Simulation summary

- Sn2Ge3SSe4 (space group Cm): PBEsol mean atomic volume 23.3 Å³/atom
- HfZrC$_2$ (space group P4/mmm): PBEsol (remark: without LO-TO splitting) highest phonon wavenumber at q = 0 (without LO–TO splitting) 562 cm^-1
- Cd2SSe (space group Pmn21): MACE-MPA-0 (machine-learned potential) mean atomic volume 28.2 Å³/atom
- In$_2$GaAlP$_4$ (space group Pmm2): PBE (remark: without LO-TO splitting) highest phonon wavenumber at q = 0 (without LO–TO splitting) 398 cm^-1
- B2 WMo: LDA mean atomic volume 15.2 Å³/atom
- SnSi$_2$O$_6$ (space group C2/c): rigid-ion Morse (force field) mean atomic volume 12.2 Å³/atom
- IrCu2NiAl4 (space group Pmm2): SevenNet-l3i5 (machine-learned potential) ΔE$_f$ -0.56 eV per atom
- Hf2Au3Ga3 (space group Amm2): MACE-MPA-0 (machine-learned potential) ΔE$_f$ -0.41 eV per atom
- Mn2Co4GaSn (space group R-3m): MACE-MPA-0 (machine-learned potential) mean atomic volume 12.7 Å³/atom
- GePb$_5$C$_5$Sn (space group Cm): r2SCAN (remark: doubtful: it includes the strain energy of another functional's geometry) ΔE$_f$ 1.16 eV per atom
- rutile SnO2 (space group P42/mnm): PBEsol mean atomic volume 12.2 Å³/atom [observed: volume = 11.92 Å³/atom (diffraction)]
- Mg2AsI (space group P3m1): PET-OMat-S (machine-learned potential) lowest optical phonon frequency at Γ (imaginary shown as negative) 49.83 cm^-1